SevenNet-0 (machine-learned potential) run on TiHfCSi (Pmn2_1) (remark: doubtful: it relaxed to a cell whose proportions differ from the given one's by over 8%) finished: volume = 14.9 Å³ per atom
DFT-PBEsol run on Al2O3 (R3m) finished: volume = 9.1 Å³ per atom; vs expt.: Al2O3 (R-3c): volume = 8.47 Å³/atom (diffraction)
DFT-PBE run on BeMgO2 (Cm) finished: volume = 9.4 Å³ per atom
PET-OMat-S (machine-learned potential) run on TiVZrHf2N5 (Imm2) finished: volume = 10.9 Å³ per atom
DFT-PBEsol run on HfSi3O8 (Immm) finished: volume = 9.1 Å³ per atom
PET-MAD-S 1.6+D3(BJ) (machine-learned potential) run on fluorite CdF2 finished: volume = 12.9 Å³ per atom; vs expt.: volume = 13.03 Å³/atom (diffraction)
PET-OMAD-S (machine-learned potential) run on TiZrO4 (C2/m) finished: volume = 12.7 Å³ per atom
DFT-PBEsol run on Mn2RbKF6 (Fm-3m) (remark: not the ground state) finished: volume = 15.0 Å³ per atom
DFT-PBE run on Sn2ZrHfO8 (P222) finished: volume = 11.5 Å³ per atom
DFT (LDA) run on ZrS3 (P2_1/m) finished: volume = 19.5 Å³ per atom
SevenNet-0 (machine-learned potential) run on NiAs-type NiS finished: volume = 13.3 Å³ per atom; vs expt.: volume = 13.60 Å³/atom (diffraction)
DFT-PBEsol run on In2CS (P3m1) finished: volume = 20.6 Å³ per atom